DFT results

r2SCAN run on ordered CdTe0.25Se0.5S0.25 (space group I-42m, no. 121) finished: calculated energy gap = 1.08 eV
HSEsol run on Sn11RuO24 (space group Pmmm, no. 47) finished: atomic volume = 11.7 Å3/atom
r2SCAN run on Ba2Pd8As (space group Amm2), (131) surface finished: surface formation energy = 1.10 J/m²
r2SCAN run on γ-tellurium dioxide finished: magnetic moment = 0.00 μB per atom
r2SCAN run on La3Ni2Ga3 (space group Cmcm, no. 63) finished: atomic volume = 22.1 Å3/atom
r2SCAN run on Mg3Nb6O11 (space group P-3m1, no. 164), (0001) face (remark: may be polar) finished: surface formation energy = 1.65 J/m²
r2SCANh run on Ga16Sn7OsO32 (space group Cm, no. 8) finished: theoretical density = 5.37 g cm⁻³, E_hull (compound itself excluded from the hull) = 180 meV atom⁻¹
r2SCAN run on ScZn2 (space group P6/mmm, no. 191) finished: theoretical density = 5.69 g cm⁻³, E_hull (compound itself excluded from the hull) = -32 meV atom⁻¹, atomization energy per atom = 2.73 eV/atom, DOS(EF) = 0.55 per eV per atom
PBE0 run on TlBa7(O2)8 (space group Fmm2, no. 42) finished: atomic volume = 16.9 Å3/atom
r2SCAN+DMFT at 600 K run on CuRuO4 (space group Pnc2), double counting: following, kelvin: 600 finished: proportion of states on the magnetic ions at the poorer edge of the DMFT band gap, defined as 0 if the gap is absent or set by a broad band = 0.00 %
r2SCAN+rVV10 run on KLiO (space group I4/mmm, no. 139) finished: theoretical density = 1.77 g cm⁻³, E_hull (compound itself excluded from the hull) = 114 meV atom⁻¹, atomization energy per atom = 3.29 eV/atom
r2SCAN run on Ga15Sn8IrO32 (space group P1, no. 1) finished: shear modulus of elasticity = 29 GPa, tensile modulus = 75 GPa
r2SCAN run on Cd8Zn24Se32Br (space group R3m), no spin finished: theoretical density = 5.33 g cm⁻³, atomization energy per atom = 2.69 eV/atom, DOS(EF) = 0.249 per eV per atom
optB86b-vdW run on HfTeSe (space group P3m1, no. 156) finished: E_f = -1.07 eV/atom
an optimally tuned hybrid run on K3PS4 (space group Pnma) finished: calculated energy gap = 5.34 eV
r2SCAN run on Sr3GeO (space group Pnma, no. 62) finished: theoretical density = 4.53 g cm⁻³, E_hull (compound itself excluded from the hull) = -17 meV atom⁻¹, atomization energy per atom = 4.02 eV/atom
r2SCAN run on Fe2Ni5Ga (space group Fmmm, no. 69), (110) face finished: surface formation energy = 1.95 J/m²
r2SCAN run on Ti5Re24 (space group I-43m, no. 217) finished: atomic volume = 15.2 Å3/atom; vs experiment: volume = 15.28 Å³/atom (diffraction)
r2SCAN run on HfNiGa (space group P-62m, no. 189), O_i center finished: O binding energy (one added atom) = 3.78 eV, lattice volume expansion due to a single oxygen interstitial = 7.4 Å³, ΔM_tot of the cell on adding one O atom = 0.00 μB
PBEsol, at the ground state's structure run on LiGdO2 (space group Pnma, no. 62) finished: estimated energy separation from the Ce³⁺ 5d state to the conduction band minimum = 0.57 eV
DD-RSH-CAM with spin-orbit coupling run on Sr(SCN)2 (strontium thiocyanate) (space group C2/c, no. 15) finished: calculated energy gap = 6.52 eV
r2SCAN run on TlNbTeO6 (space group Ima2, no. 46) finished: theoretical density = 6.30 g cm⁻³, E_hull (compound itself excluded from the hull) = -58 meV atom⁻¹, atomization energy per atom = 4.90 eV/atom
r2SCAN+rVV10 run on nickeline (nickel arsenide), (10-11) face, without spin polarization finished: workfunction = 4.96 eV
r2SCAN run on Nb2OF5 (space group I4/mmm), (110) surface finished: workfunction = 4.17 eV
r2SCAN+rVV10 run on Y2MoTe3O12 (space group Pnma, no. 62) finished: theoretical density = 5.64 g cm⁻³, E_hull (compound itself excluded from the hull) = -26 meV atom⁻¹, atomization energy per atom = 5.38 eV/atom
r2SCAN+U run on Mn24HfSi7O32F16 (space group Cm, no. 8) finished: magnetic moment = 0.00 μB per atom
DD-r2SCANH with spin-orbit coupling run on PbZrO3 (lead zirconate) (space group Amm2, no. 38) finished: calculated energy gap = 3.97 eV
r2SCAN+rVV10 run on La2Sc2O (space group P4/mmm, no. 123) finished: Wulff shape elongation = 1.04, equilibrium crystal shape (ECS) flatness = 1, largest {hkl} Wulff area fraction = 23 %, mean specific surface energy of the Wulff polyhedron = 1.35 J/m², formation energy of a 5 nm nanoparticle = -1.060 eV/atom, equilibrium crystal shape (ECS) sphericity Ψ = 0.96
HSE06 run on TlAgS (space group Pnma, no. 62) finished: valence band complexity factor Nv*K* from HSE06 = 1.6, mh* in the lightest direction (HSE06) = 0.52 m_e, largest eigenvalue of the HSE06 hole effective mass tensor = 2.01 m_e, smallest HSE06-calculated vertical energy distance from the hole band to the next band near the VB edge = 0.15 eV, assured hole Fermi surface complexity factor (HSE06) = 1.6, assured HSE06 hole DOS effective mass = 1.02 m_e
r2SCAN run on AgZnGaTe3 (space group Cm, no. 8) finished: shear modulus of elasticity = 20 GPa, tensile modulus = 52 GPa
r2SCAN+rVV10 run on La3GaO6 (space group Cmc21), (110) surface finished: electron affinity at the semilocal level = 0.72 eV, VBM depth below vacuum (semi-local functional) = 5.12 eV
r2SCAN run on Nb4O5 (space group Cmmm) finished: atomic volume = 12.3 Å3/atom; vs experiment: Nb4O5 (P42/nmc): volume = 11.83 Å³/atom (diffraction)